orthorhombic CdZnTe2 (cadmium zinc telluride) in Fdd2, no. 43 / HSE06 / a-axis length: 9.001 angstrom / length of lattice vector b: 9.001 angstrom / cell length c: 12.63 angstrom / ρ: 5.622 g cm⁻³ / ⟨dNN⟩: 2.709 angstrom
rhombohedral MgZnSSe in R3m, no. 160 / PBEsol / a-axis length: 3.996 angstrom / cell length c: 19.54 angstrom / ρ: 3.700 g cm⁻³ / ⟨dNN⟩: 2.384 angstrom / smallest first-neighbour distance of sulfur: 2.323 angstrom / distance from sulfur to the furthest atom in its first coordination sphere: 2.435 angstrom
trigonal GeSi3C3Sn in P3m1, no. 156, -3% uniaxial strain parallel to [0001] / r²SCAN / a-axis length: 3.398 angstrom / cell length c: 22.09 angstrom / ρ: 4.686 g cm⁻³ / ⟨dNN⟩: 1.975 angstrom / smallest first-neighbour distance of tin: 2.106 angstrom / distance from tin to the furthest atom in its first coordination sphere: 2.172 angstrom
tetragonal MnFe2PtNi2 intermetallic in P4mm, no. 99, biaxial ε∥ = +2%, (001) plane / PBEsol (remark: doubtful) / a-axis length: 2.669 angstrom / cell length c: 10.22 angstrom / ρ: 10.92 g cm⁻³ / ⟨dNN⟩: 2.508 angstrom / smallest first-neighbour distance of platinum: 2.644 angstrom / distance from platinum to the furthest atom in its first coordination sphere: 2.687 angstrom
rhombohedral Ca2Ni6SiC in R-3m, no. 166 / r²SCAN / a-axis length: 5.317 angstrom / cell length c: 16.72 angstrom / ρ: 5.749 g cm⁻³ / ⟨dNN⟩: 2.132 angstrom
trigonal InCuTiCl6 (indium copper titanium chloride) in P312, no. 149, biaxial ε∥ = +1.5%, (0001) plane / HSE06 / a-axis length: 6.547 angstrom / cell length c: 6.737 angstrom / ρ: 2.914 g cm⁻³ / ⟨dNN⟩: 2.468 angstrom / smallest first-neighbour distance of copper: 2.570 angstrom / distance from copper to the furthest atom in its first coordination sphere: 2.570 angstrom
orthorhombic La2BiTe (lanthanum bismuth telluride) in Cmme, no. 67 / r²SCAN / a-axis length: 9.309 angstrom / length of lattice vector b: 13.16 angstrom / cell length c: 9.299 angstrom / ρ: 7.162 g cm⁻³ / ⟨dNN⟩: 3.283 angstrom
monoclinic LuInCl6 (lutetium indium chloride) in C2/c, no. 15 / HSE06+D3 / a-axis length: 12.47 angstrom / length of lattice vector b: 11.43 angstrom / cell length c: 6.586 angstrom / ρ: 3.616 g cm⁻³ / ⟨dNN⟩: 2.552 angstrom / angle β between the conventional lattice vectors a and c: 100.3 °
AgInS2 in Pna21 / r²SCAN / a-axis length: 7.046 angstrom / length of lattice vector b: 8.291 angstrom / cell length c: 6.742 angstrom / ρ: 4.837 g cm⁻³ / ⟨dNN⟩: 2.493 angstrom; vs measured: a = 6.997, b = 8.273, c = 6.694 Å (diffraction, on the paper's own axes); AgInS2 (chalcopyrite, I-42d): density 4.97 g/cm³
Cr3WTi2C6 in C2/m, -4.5% uniaxial strain along [010] / r²SCAN / a-axis length: 5.327 angstrom / length of lattice vector b: 8.709 angstrom / cell length c: 5.161 angstrom / ρ: 7.485 g cm⁻³ / ⟨dNN⟩: 2.078 angstrom / smallest first-neighbour distance of chromium: 2.059 angstrom
Ti8AgAuGa6 in I4/mmm / r²SCAN / a-axis length: 3.982 angstrom / cell length c: 31.79 angstrom / ρ: 7.289 g cm⁻³ / ⟨dNN⟩: 2.783 angstrom
monoclinic Pb8S5Se3 in Cm, no. 8, Cm site ordering, fraction of unlike pairs = 42% / r²SCAN / a-axis length: 18.66 angstrom / length of lattice vector b: 4.279 angstrom / cell length c: 14.20 angstrom / ρ: 7.698 g cm⁻³ / ⟨dNN⟩: 2.993 angstrom / angle β between the conventional lattice vectors a and c: 128.5 °
orthorhombic In5N2Sb3 in Imm2, no. 44, +1.6% uniaxial strain parallel to [010] / r²SCAN / a-axis length: 3.480 angstrom / length of lattice vector b: 24.93 angstrom / cell length c: 5.463 angstrom / ρ: 6.780 g cm⁻³ / ⟨dNN⟩: 2.499 angstrom / smallest first-neighbour distance of nitrogen: 2.135 angstrom
orthorhombic Ba2ZnAl intermetallic in Imm2, no. 44, biaxial ε∥ = -1.5%, (100) plane / r²SCAN / a-axis length: 4.097 angstrom / length of lattice vector b: 5.695 angstrom / cell length c: 10.95 angstrom / ρ: 4.771 g cm⁻³ / ⟨dNN⟩: 3.018 angstrom
C4F6 in R-3m, at 4.5 GPa / HSE06+D3 / a-axis length: 7.087 angstrom / cell length c: 7.604 angstrom / ρ: 2.441 g cm⁻³ / ⟨dNN⟩: 1.308 angstrom
tetragonal Ag2PbSiO4 in I-4, no. 82, at a pressure of 12 GPa / HSE06 / a-axis length: 5.993 angstrom / cell length c: 5.836 angstrom / ρ: 8.161 g cm⁻³ / ⟨dNN⟩: 1.896 angstrom / smallest first-neighbour distance of lead: 2.382 angstrom / distance from lead to the furthest atom in its first coordination sphere: 2.382 angstrom
tetragonal CBrN in P4/nmm, no. 129, at a pressure of 0.5 GPa / HSE06+D3 / a-axis length: 4.908 angstrom / cell length c: 5.737 angstrom / ρ: 2.545 g cm⁻³ / ⟨dNN⟩: 1.362 angstrom / smallest first-neighbour distance of carbon: 1.157 angstrom / distance from carbon to the furthest atom in its first coordination sphere: 1.157 angstrom; vs measured: CBrN (Pmmn) at ambient pressure: density 2.015 g/cm³ (293 K)
tetragonal Sc4CoAg3 intermetallic in P4/mmm, no. 123, +2.4% uniaxial strain parallel to [001] / PBEsol / a-axis length: 3.188 angstrom / cell length c: 14.31 angstrom / ρ: 6.420 g cm⁻³ / ⟨dNN⟩: 2.847 angstrom / smallest first-neighbour distance of cobalt: 2.708 angstrom / distance from cobalt to the furthest atom in its first coordination sphere: 2.708 angstrom
monoclinic AgGe2Te3 in C2/c, no. 15, biaxial ε∥ = +2%, (010) plane / r²SCAN / a-axis length: 7.380 angstrom / length of lattice vector b: 12.29 angstrom / cell length c: 7.365 angstrom / ρ: 6.716 g cm⁻³ / ⟨dNN⟩: 2.910 angstrom / smallest first-neighbour distance of germanium: 2.895 angstrom
Ni2Cu3Ag3Al2 in Pm / r²SCAN / a-axis length: 4.639 angstrom / length of lattice vector b: 2.745 angstrom / cell length c: 10.84 angstrom / ρ: 8.264 g cm⁻³ / ⟨dNN⟩: 2.554 angstrom / angle β between the conventional lattice vectors a and c: 93.51 °
monoclinic Al2TaNbO8 (aluminum tantalum niobium oxide) in Cm, no. 8, biaxial ε∥ = -3%, (100) plane / r²SCAN / a-axis length: 12.40 angstrom / length of lattice vector b: 3.659 angstrom / cell length c: 6.277 angstrom / ρ: 5.541 g cm⁻³ / ⟨dNN⟩: 1.839 angstrom / smallest first-neighbour distance of niobium: 1.781 angstrom
orthorhombic B7N3P3As in Imm2, no. 44, at a pressure of 12 GPa / HSE06 / a-axis length: 2.909 angstrom / length of lattice vector b: 2.916 angstrom / cell length c: 28.86 angstrom / ρ: 3.874 g cm⁻³ / ⟨dNN⟩: 1.753 angstrom / smallest first-neighbour distance of phosphorus: 1.845 angstrom
rhombohedral bismuth ferrite in R3c, no. 161 / PBEsol (remark: not the ground state) / a-axis length: 5.460 angstrom / cell length c: 13.38 angstrom / ρ: 9.021 g cm⁻³ / ⟨dNN⟩: 2.030 angstrom; vs measured: a = 5.563, c = 13.829 Å (rhombohedral, ceramic, X-ray diffraction), density 8.31 g/cm³ (polycrystal, pycnometer)
trigonal Hf3SSeTe4 in P3m1, no. 156 / r2SCAN+D3(BJ) / a-axis length: 3.869 angstrom / cell length c: 19.66 angstrom / ρ: 7.538 g cm⁻³ / ⟨dNN⟩: 2.755 angstrom / smallest first-neighbour distance of hafnium: 2.557 angstrom / distance from hafnium to the furthest atom in its first coordination sphere: 2.880 angstrom
orthorhombic CrIrTe (chromium iridium telluride) in Cmcm, no. 63, at a pressure of 6 GPa / r2SCAN+D3(BJ) / a-axis length: 3.717 angstrom / length of lattice vector b: 15.49 angstrom / cell length c: 3.805 angstrom / ρ: 11.28 g cm⁻³ / ⟨dNN⟩: 2.467 angstrom / smallest first-neighbour distance of chromium: 2.346 angstrom
delafossite YCuO2 in R-3m, no. 166, biaxial ε∥ = +2%, (0001) plane / HSE06 / a-axis length: 3.592 angstrom / cell length c: 16.91 angstrom / ρ: 4.861 g cm⁻³ / ⟨dNN⟩: 1.942 angstrom / smallest first-neighbour distance of yttrium: 2.301 angstrom / distance from yttrium to the furthest atom in its first coordination sphere: 2.301 angstrom; vs measured: unstrained YCuO2 (delafossite, R-3m): a = 3.533, c = 17.136 Å
Hf3Ru2Ni in P4/mmm / r²SCAN / a-axis length: 3.205 angstrom / cell length c: 9.647 angstrom / ρ: 13.34 g cm⁻³ / ⟨dNN⟩: 2.773 angstrom
monoclinic Y6As2Sb3Bi in C2/m, no. 12, biaxial ε∥ = -0.5%, (001) plane / r²SCAN / a-axis length: 18.70 angstrom / length of lattice vector b: 4.286 angstrom / cell length c: 8.673 angstrom / ρ: 6.167 g cm⁻³ / ⟨dNN⟩: 2.976 angstrom / smallest first-neighbour distance of arsenic: 2.925 angstrom
triclinic C3S8 in P-1, no. 2, at a pressure of 3 GPa / r2SCAN+D3(BJ) / a-axis length: 4.033 angstrom / length of lattice vector b: 8.898 angstrom / cell length c: 11.27 angstrom / ρ: 2.485 g cm⁻³ / ⟨dNN⟩: 1.739 angstrom / smallest first-neighbour distance of carbon: 1.363 angstrom; vs measured: C3S8 (P-1): a = 4.42, b = 9.136, c = 11.762 Å (X-ray diffraction, on the paper's own axes)
monoclinic NaP3O8 in C2/m, no. 12, -1% uniaxial strain parallel to [001] / HSE06 / a-axis length: 7.576 angstrom / length of lattice vector b: 4.841 angstrom / cell length c: 7.409 angstrom / ρ: 2.982 g cm⁻³ / ⟨dNN⟩: 1.601 angstrom / smallest first-neighbour distance of phosphorus: 1.462 angstrom
tetragonal Fe5Co3PtNi intermetallic in P4mm, no. 99 / PBEsol / a-axis length: 2.688 angstrom / cell length c: 15.86 angstrom / ρ: 10.29 g cm⁻³ / ⟨dNN⟩: 2.442 angstrom
tetragonal LaNiAs2 (lanthanum nickel arsenide) in P4/nmm, no. 129, biaxial ε∥ = -1%, (001) plane / r²SCAN / a-axis length: 3.974 angstrom / cell length c: 10.27 angstrom / ρ: 7.114 g cm⁻³ / ⟨dNN⟩: 2.667 angstrom / smallest first-neighbour distance of lanthanum: 3.138 angstrom / distance from lanthanum to the furthest atom in its first coordination sphere: 3.328 angstrom